Calculated properties

A two-dimensional structure of SbScSe₂Te (+2% biaxial strain in its plane) was studied in DFT (LDA) (remark: doubtful), where its ionization energy equals 5.1 eV.
Within DFT-PBEsol, orthorhombic AlAs₃GaIn [Imm2] is found to have a formation energy of -0.3 eV/atom.
GaN [P63/mmc] was studied in DFT (LDA) (remark: without LO-TO splitting), where its highest zone-center phonon frequency equals 749 cm-1. Measurements on GaN (F-43m) find a highest zone-centre phonon of 552 cm⁻¹.
monoclinic SbSc₃Se₃Te₃ [Cm] was studied in DFT-PBE (remark: doubtful), where its mean electron effective mass equals 0.89 m_e.
rhombohedral CdMg₂O₅Zn₂ [R3m] (-1.5% uniaxial strain along [0001]) was studied in DFT-PBEsol, where its computed smallest direct gap equals 0.618 eV.
A two-dimensional structure of CdS₃Si was studied in DFT (r2SCAN) (remark: doubtful: it includes the strain energy of another functional's geometry), where its formation energy equals -0.3 eV/atom.
WNbIrPt [Pmm2] (on the lattice of WMoIrPt) was studied in DFT (r2SCAN), where its mean distance to the nearest neighbour equals 2.724 Å and its mean distance from the Nb site to its 12 nearest neighbours equals 2.771 Å.
Within DFT (r2SCAN), cubic GeTi [F4̄3m] is found to have a volume of 25 Å³/atom.
tetragonal ordered Hf₀.₅Zr₀.₅O₂ [P4̄m2] was studied in DFT-PBE, where its mean electron effective mass equals 0.91 m_e.
Within HSEsol, a two-dimensional structure of hafnium disulfide (-1% uniaxial strain along a shortest lattice vector) is found to have a computed smallest direct gap of 2.831 eV.
Within PET-MAD-S 1.6 (machine-learned potential), monoclinic Mo₃N₄Nb [C2/m] (+1% biaxial strain in the (010) plane) is found to have a volume of 10 Å³/atom.
Cr4V2Si5 [Ibam] was studied in DFT-PBE, where its largest spin moment on one atom equals 0.510 μB.
hexagonal ordered Ta₀.₅Nb₀.₅C [P6̄m2] (-0.8% biaxial strain in the (0001) plane) was studied in DFT (LDA) (remark: without LO-TO splitting), where its highest zone-center phonon frequency equals 697 cm-1.
InB3P4 [P-43m] was studied in DFT-PBE (remark: doubtful), where its shear modulus (Hill average) equals 75.41 GPa, its Young's modulus (Hill average) equals 186.2 GPa, its elastic constant C11 equals 203.3 GPa, its elastic constant C12 equals 73.90 GPa, its elastic constant C44 equals 83.52 GPa and its Poisson's ratio (Hill average) equals 0.235.
monoclinic ReV₄W₃Zr₄ [C2/m] was studied in revPBE, where its density of states within about 0.4 eV of the Fermi level equals 0.966 states/eV per atom.
Within DFT-PBEsol, a two-dimensional structure of niobium disulfide (on the lattice of VS2) is found to have a density of states within about 0.2 eV of the Fermi level of 0.807 states/eV per atom.
Within hybrid DFT (HSE06), tetragonal Ca₂LaLiO₁₂Ti₄ [I4/mmm] (at 4 GPa) is found to have a computed band gap of 3.5 eV.
orthorhombic silica [Ima2] (+2% biaxial strain in the (001) plane) was studied in DFT-PBEsol, where its volume equals 19 Å³/atom. Experiment gives unstrained SiO2 (P3221) a volume of 12.54 Å³/atom (diffraction).
Within r2SCAN+rVV10, zinc-blende BP [F-43m] is found to have a shear modulus (Hill average) of 175.6 GPa, a Young's modulus (Hill average) of 393.4 GPa, an elastic constant C11 of 365.1 GPa, an elastic constant C12 of 76.27 GPa and an elastic constant C44 of 200.1 GPa. In the lab, it shows a shear modulus of 136 GPa, a Young's modulus of 324 GPa, a C11 of 315 GPa (zincblende), a C12 of 100 GPa (293 K) and a C44 of 160 GPa (zincblende, 298 K, Brillouin scattering).
Within DFT-PBEsol, tetragonal barium aluminum tantalate [P4/mmm] (+1% biaxial strain in the (100) plane) (remark: doubtful) is found to have a hole mass (harmonic mean over directions) of 1.477 m_e.
rock-salt germanium selenide [Fm3̄m] was studied in rev-vdW-DF2, where its lattice constant a equals 5.640 Å, its density equals 5.614 g/cm³, its mean distance to the nearest neighbour equals 2.820 Å and its shortest distance from Ge to another atom equals 2.820 Å. As measured, it has a = 5.73 Å (high-temperature cubic B1). As measured, GeSe (Pnma) has a density of 5.6 g/cm³.
monoclinic CdMg₂O₄Sn [Pm] (at 4 GPa) was studied in SevenNet-0+D3(BJ) (machine-learned potential) (remark: doubtful: the cells may differ in a second way, such as a distortion that only some of them made, so their differences needn't come from the stated change), where its volume equals 12 Å³/atom.
Within PBE+U, monoclinic CoCu₂O₅Sr₂ [C2] is found to have a lattice constant a of 19.10 Å, a lattice constant b of 3.473 Å, a lattice constant c of 3.976 Å and a β of the conventional cell of 101.6 °.
Within PW91, alpha-quartz germanium dioxide is found to have a volume of 14 Å³/atom. Experimentally, it has a volume of 13.53 Å³/atom (diffraction).